Computed values

DFT (LDA) run on ordered GaTe0.5Se0.5 in #160, Cl replacing Se (Cl_Se), under -0.5% of biaxial strain in the (0001) plane (on the ordered crystal's own axes), 1 in 7 finished: calculated widest DOS gap near the Fermi level EF = 0.277 eV, calculated energy gap between occupied and unoccupied states = 0.000 eV [measured: GaTe0.5Se0.5 (alloy, monoclinic, C2/m): band gap 1.8 eV (nanostructure, photoluminescence)]
DFT (LDA) run on ordered W0.5Mo0.5SSe in #187, neutral Se-on-S antisite defect (Se_S), 24-atom cell finished: calculated widest DOS gap near the Fermi level EF = 0.719 eV, calculated energy gap between occupied and unoccupied states = 0.719 eV [measured: W0.5Mo0.5SSe (alloy, P63/mmc): optical gap 1.74 eV (nanostructure, UV-Vis absorbance)]
B3LYP run on ordered KPt2Se1.5S1.5 in #8, neutral Se vacancy defect (v_Se) (site 1 of 2), 24-atom cell finished: calculated widest DOS gap near the Fermi level EF = 1.033 eV, calculated energy gap between occupied and unoccupied states = 1.033 eV
DFT (PBEsol) run on manganese chromite (MnCr2O4) in #216, neutral O vacancy defect (v_O) (site 2 of 2), 28-atom cell finished: calculated widest DOS gap near the Fermi level EF = 0.509 eV, calculated energy gap between occupied and unoccupied states = 0.509 eV [measured: undoped MnCr2O4 (Fd-3m): band gap 2.5 eV (single crystal, 10 K, optical conductivity onset from reflectivity)]
hybrid DFT (HSE06) run on RbNaHI in P4mm, Te substituting for I, 25% Te finished: calculated widest DOS gap near the Fermi level EF = 3.366 eV, calculated energy gap between occupied and unoccupied states = 0.000 eV, total spin magnetic moment of the cell = 1 μ_B, maximum site-projected spin moment = 0.451 μ_B
PBE0@PBE run on Al3LuO6 in #146 finished: calculated widest DOS gap near the Fermi level EF = 7.923 eV, calculated energy gap between occupied and unoccupied states = 7.923 eV
HSEsol run on titanium dioxide (TiO2) in #227, Ga replacing Ti (Ga_Ti), 1 in 8 finished: calculated widest DOS gap near the Fermi level EF = 4.722 eV, calculated energy gap between occupied and unoccupied states = 0.000 eV, total spin magnetic moment of the cell = 1 μ_B, maximum site-projected spin moment = 0.122 μ_B [measured: undoped TiO2 (phase not stated): band gap 3.0 eV (bulk)]
PBE0@PBE run on ordered W0.75Mo0.25Se2 in #25, S replacing Se (S_Se) (site 1 of 4), 1 in 16 finished: calculated widest DOS gap near the Fermi level EF = 1.934 eV, calculated energy gap between occupied and unoccupied states = 1.934 eV
rev-vdW-DF2 run on Zn7S4Se2Te in #160, neutral Zn vacancy defect (v_Zn) (site 4 of 7), 42-atom cell finished: calculated widest DOS gap near the Fermi level EF = 0.312 eV, calculated energy gap between occupied and unoccupied states = 0.000 eV
revPBE run on antimony telluride (Sb2Te3), neutral Sb-on-Te antisite defect (Sb_Te) (3-fold site) in a sheet, 35-atom cell finished: calculated widest DOS gap near the Fermi level EF = 0.690 eV, calculated energy gap between occupied and unoccupied states = 0.000 eV
PBEsol+D3(BJ) run on lanthanum copper oxyselenide (LaCuOSe) in #129, Sr replacing La (Sr_La), 25% Sr finished: calculated widest DOS gap near the Fermi level EF = 1.448 eV, calculated energy gap between occupied and unoccupied states = 0.000 eV [measured: undoped LaCuOSe (tetragonal, P4/nmm): band gap 2.82 eV (direct)]
B3LYP run on ordered CdS0.875Se0.125 in #65 finished: calculated widest DOS gap near the Fermi level EF = 1.144 eV, calculated energy gap between occupied and unoccupied states = 1.144 eV